ZnTe6O13 (R-3): calculated and measured properties

Volume. Calculations give 14.37 Å³/atom with r2SCAN. Experiment gives 14.03 Å³/atom (86 K, diffraction).